compound  space group  system  experiment  functional  remark  result
B3 beryllium telluride  -  -1.5% uniaxial deformation along [001]  unstrained BeTe (zincblende, F-43m): hole mobility = 20 cm²/(V s) (298 K)  PBEsol on HSE06 bands+SOC  -  300 K electron mobility averaged over x, y and z 485.8 cm²/Vs; electron mobility along the stress direction at room temperature 141.5 cm²/Vs; mean electron mobility transverse to the applied stress at room temperature 658.0 cm²/Vs; one-third of the trace of the hole mobility tensor at room temperature 680.1 cm²/Vs; 300 K mobility of holes in the loading direction 730.9 cm²/Vs; mean hole mobility transverse to the applied stress at room temperature 654.7 cm²/Vs
Ga$_{5}$N$_{3}$P$_{2}$  R$\bar{3}$m, rhombohedral  -  -  PBEsol  -  DOS within ~0.2 eV of E$_{F}$ 0.223 states/eV per atom; Voigt–Reuss–Hill shear modulus 53.42 GPa; VRH Young's modulus 142.6 GPa; elastic modulus C$_{11}$ 198.1 GPa; elastic modulus C$_{12}$ 138.2 GPa; elastic modulus C$_{13}$ 83.46 GPa
Ti$_{2}$Ru$_{5}$Ir  Amm2, orthorhombic  -  -  PBEsol  -  volume 14 Å³/atom
VW$_{2}$CN$_{2}$  C2, monoclinic  P = 15 GPa  -  HSE06  -  DOS within ~0.2 eV of E$_{F}$ 0.271 states/eV per atom
CaY2InN  P4/mmm  -  -  HSE06  -  volume 23 Å³/atom
ZrSn$_{2}$Se$_{6}$  R$\bar{3}$, rhombohedral  -  -  HSE06+D3(BJ)  -  calculated band gap 0.6 eV
MgOsO4  P2/c  -  -  r2SCAN  -  formation energy from the elements -1.7 eV atom⁻¹
barium triselenide  P$\bar{4}$2$_{1}$m, tetragonal  -  volume = 28.15 Å³/atom (diffraction)  PET-MAD-S 1.6 (machine-learned potential)  -  volume 29 Å³/atom
PtS2Cl2  C2/m  -  -  HISS  -  calculated band gap 1.8 eV
BaPdO3  R-3  -  -  r2SCAN  -  ρ 6.278 g/cm^3; mean nearest-neighbour distance 2.118 Å; cell parameter a 5.583 Å; unit-cell edge length c 17.15 Å; average nearest-neighbor distance at the 6-coordinate Ba site 2.693 Å
ordered Mg$_{0.5}$Zn$_{0.5}$S  I$\bar{4}$2d, tetragonal  -  -  r2SCAN  -  static dielectric constant κ 7
beryllium monoxide  P4$_{2}$/mnm, tetragonal  -  BeO (bromellite (wurtzite type), P63mc): refractive index = 1.719 (at 589 nm); BeO (wurtzite, P63mc): exciton binding energy = 175 meV  HSE06+BSE  -  E$_{b}$ (lowest direct exciton) 0.781 eV; RI at 589 nm (incl. excitons) 1.764
Ba$_{2}$LaAu  P4/mmm, tetragonal  -  -  BEEF-vdW  -  formation energy from the elements -0.3 eV atom⁻¹
ZnO  P63mc  -1% biaxial strain in the (11-20) plane  unstrained ZnO (wurtzite, P63mc): band gap = 3.37 eV (bulk)  r2SCAN+D4  -  calculated band gap 1.2 eV
Mn$_{2}$NiSi  P4/mmm, tetragonal  -  -  PET-OMat-S (machine-learned potential)  without LO-TO splitting  highest Γ-point phonon frequency 363 cm⁻¹
Sc$_{4}$O  Pm$\bar{3}$m, cubic  -  -  OFR2  -  calculated band gap 0.0 eV
YInS3  R3c  -  -  BEEF-vdW  -  formation energy from the elements -1.4 eV atom⁻¹
Nb$_{4}$SiCN$_{2}$  Pmm2, orthorhombic  -  -  HSE06  -  formation energy from the elements -0.5 eV atom⁻¹
Ba$_{2}$ZrSnO$_{6}$  Fm$\bar{3}$m, cubic  P = 2 GPa  -  r2SCAN  without LO-TO splitting  highest Γ-point phonon frequency 793 cm⁻¹
Ta2MoN3  R32  -1% uniaxial strain along [0001]  -  PET-MAD-S 1.6 (machine-learned potential)  -  wavenumber of the lowest-lying optical phonon at the Brillouin zone centre (negative if imaginary) 187.0 cm⁻¹
LaRhAl$_{4}$Si$_{2}$  P4/mmm, tetragonal  -  -  mBEEF  -  volume 18 Å³/atom
TiNi  Pmma  on the lattice of TiPd  -  HISS  -  wavenumber of the lowest-lying optical phonon at the Brillouin zone centre (negative if imaginary) -236.8 cm⁻¹
B2NP  P-4m2  -  -  PET-OMat-S (machine-learned potential)  -  wavenumber of the lowest-lying optical phonon at the Brillouin zone centre (negative if imaginary) 397.9 cm⁻¹
Zr$_{4}$CN$_{3}$  Pmmm, orthorhombic  -  -  AM05  -  DOS within ~0.2 eV of E$_{F}$ 0.310 states/eV per atom
Ba$_{2}$Al$_{2}$O$_{5}$  C2/m, monoclinic  -  -  r2SCAN+D3(BJ)  -  formation energy from the elements -3.2 eV atom⁻¹
PbHg$_{2}$S$_{3}$  Cc, monoclinic  cell parameters taken from CdHg$_{2}$S$_{3}$  -  PBE0  doubtful: a control may not isolate what it is meant to, or may not be quite as described  calculated smallest direct gap 2.957 eV
Pd7Ir  Fm-3m  -  -  vdW-DF-C09  -  calculated band gap 0.0 eV
Rh2AgIn3  P4/mmm  -  -  HSE06  without LO-TO splitting  highest Γ-point phonon frequency 178 cm⁻¹
In$_{3}$AlP$_{3}$N  Pmm2, orthorhombic  -  -  MACE-MPA-0 (machine-learned potential)  without LO-TO splitting  highest Γ-point phonon frequency 477 cm⁻¹
AgAuAl2O4  P-6m2  -  -  PBEsol+D3  -  volume 11 Å³/atom
Rb$_{2}$CdO$_{2}$  I4/mmm, tetragonal  -  -  PBEsol+D3  without LO-TO splitting  highest Γ-point phonon frequency 634 cm⁻¹
YVN$_{2}$  R$\bar{3}$m, rhombohedral  -  -  r2SCAN+SOC  -  volume 11 Å³/atom